| formula | space group | system | method | result | experimental value |
|---|---|---|---|---|---|
| Co3IrN | Pm-3m | - | PET-OMat-S (machine-learned potential) | longitudinal wave velocity of the polycrystalline aggregate 5.354 km s⁻¹; transverse acoustic velocity v$_{T}$ in polycrystalline form 2.867 km s⁻¹; Debye temperature from elastic constants 430.9 K | - |
| Ag$_{2}$MgSe$_{4}$Zr | I$\bar{4}$ | - | PBEsol | conduction-band effective mass 0.76 m0 | - |
| CrFePt₆ | P4/mmm | - | LDA (VWN) | DOS within ~0.2 eV of E$_{F}$ 1.363 states/eV per atom; spin polarisation near the Fermi level 25.98 %; max. atomic spin moment m$_{s}$ 3.264 μB | - |
| iron monoboride | Pnma | moments aligned ↑↑↓↓ | PBEsol | max. atomic spin moment m$_{s}$ 1.011 μB; energy relative to the FM-initialized state 99.07 meV per Fe atom; DOS within ~0.4 eV of E$_{F}$ 1.111 states/eV per atom | FeB (Pnma): ordered moment = 1.1 μB (for Fe, 4 K, magnetisation) |